{"compound": "Tb3Fe5O12", "space_group": "Ia-3d", "method": "r²SCAN+D3", "bulk modulus [GPa]": 171}
{"compound": "BaZnF4", "space_group": "Cmc21", "method": "SCAN", "bulk modulus [GPa]": 63}
{"compound": "Mg3Al2Si3O12", "space_group": "Ia-3d", "method": "PET-MAD, Reuss's bound at 300 K, on a structure that the potential relaxed and DFT didn't", "bulk modulus [GPa]": 158, "observed": "bulk modulus = 175 GPa (garnet, 298 K)"}
{"compound": "Zr3Al", "space_group": "Pm-3m", "method": "vdW-DF2", "bulk modulus [GPa]": 93}
{"compound": "body-centered cubic Li", "method": "revPBE", "bulk modulus [GPa]": 13, "observed": "bulk modulus = 11.6 GPa (experimental value quoted from Kittel's table)"}
{"compound": "zinc-blende ZnSe", "space_group": "F-43m", "method": "optB86b-vdW", "bulk modulus [GPa]": 61, "observed": "bulk modulus = 59 GPa (polycrystal, 298 K)"}
{"compound": "PrRu4P12", "space_group": "Im-3", "method": "MS2", "bulk modulus [GPa]": 177, "observed": "bulk modulus = 207 GPa (filled skutterudite)"}
{"compound": "mullite-type BiMn2O5", "method": "B3LYP, Reuss's bound, as under hydrostatic pressure", "bulk modulus [GPa]": 119, "observed": "bulk modulus = 138 GPa (synchrotron powder XRD in diamond anvil cell)"}
{"compound": "perovskite YTiO3", "method": "r2SCAN", "bulk modulus [GPa]": 194, "observed": "bulk modulus = 163 GPa (GdFeO3-type perovskite, isothermal, from high-pressure compression)"}
{"compound": "rock-salt MgS", "space_group": "Fm-3m", "method": "r²SCAN0", "bulk modulus [GPa]": 82, "observed": "bulk modulus = 78.9 GPa (powder, high-pressure equation of state)"}
{"compound": "LuNi2B2C", "space_group": "I4/mmm", "method": "PBE", "bulk modulus [GPa]": 191}
{"compound": "skutterudite CoAs3", "space_group": "Im-3", "method": "PBEsol", "bulk modulus [GPa]": 130, "observed": "bulk modulus = 101 GPa (skutterudite)"}
{"compound": "fcc Pd", "method": "vdW-DF-cx", "bulk modulus [GPa]": 196, "observed": "bulk modulus = 180.8 GPa (fcc)"}
{"compound": "Ta4AlC3 MAX phase", "method": "r2SCAN", "bulk modulus [GPa]": 251, "observed": "bulk modulus = 260 GPa"}
{"compound": "cubic VN", "method": "revTPSS", "bulk modulus [GPa]": 293, "observed": "VN (Fm-3m): bulk modulus = 268 GPa (single crystal, film, Voigt-Reuss-Hill average of measured single-crystal elastic constants)"}
{"compound": "spinel FeV2O4", "method": "rVV10", "bulk modulus [GPa]": 184}
{"compound": "SmAlO3 perovskite", "method": "HSE06", "bulk modulus [GPa]": 198, "observed": "bulk modulus = 198 GPa (orthorhombic perovskite, Brillouin scattering)"}
{"compound": "smithsonite (ZnCO3)", "method": "BEEF-vdW, Reuss's bound, as under hydrostatic pressure", "bulk modulus [GPa]": 101, "observed": "bulk modulus = 124 GPa"}
{"compound": "Ba4Ru3O10", "space_group": "Cmce", "method": "r²SCANh", "bulk modulus [GPa]": 111, "observed": "bulk modulus = 113.3 GPa (X-ray diffraction to 5.4 GPa)"}
{"compound": "olivine Mg2SiO4", "method": "PBEsol", "bulk modulus [GPa]": 125, "observed": "bulk modulus = 128.6 GPa (300 K, adiabatic)"}
{"compound": "fluorite-type SrCl2", "method": "PET-OMAD, Reuss's bound at 300 K, on a structure that the potential relaxed and DFT didn't", "bulk modulus [GPa]": 34, "observed": "bulk modulus = 37.88 GPa (fluorite, single crystal, 300 K, adiabatic, resonance)"}
{"compound": "rhombohedral Sb2Te3", "method": "OFR2", "bulk modulus [GPa]": 22, "observed": "bulk modulus = 40 GPa (equation of state with B' = 4.0)"}
{"compound": "NaBrO3", "space_group": "P213", "method": "optB88-vdW", "bulk modulus [GPa]": 34, "observed": "bulk modulus = 29.96 GPa (cubic, single crystal, 298 K, Hill average of single-crystal constants, adiabatic, ultrasonic pulse)"}
{"compound": "Gd3Ga5O12 garnet", "method": "rev-vdW-DF2", "bulk modulus [GPa]": 160, "observed": "bulk modulus = 168 GPa (garnet, single crystal, from measured elastic constants, Brillouin scattering)"}